Calculated properties

## NbNaS2 (P-6m2)
r2SCAN+rVV10 results
volume: 17.7 Å³/atom
observed: NbNaS2 (P63/mmc): volume 17.81 Å³/atom (diffraction)

## Gd3Au2In (P-3m1)
r²SCAN results
bulk modulus: 77 GPa

## Rb2CoPdF6 (Fm-3m)
HSE06 results
band gap by HSE06: 2.76 eV

## Li3YI6 (C2)
r2SCAN with spin-orbit coupling results
spin splitting at the valence edge in r2SCAN: 0.000 meV
Rashba coefficient of the valence edge in r2SCAN: 0.03 eV Å
spin splitting at the conduction edge in r2SCAN: 0.000 meV
Rashba coefficient of the conduction edge in r2SCAN: 0.01 eV Å
valley splitting of the valence edge in r2SCAN: 0.000 meV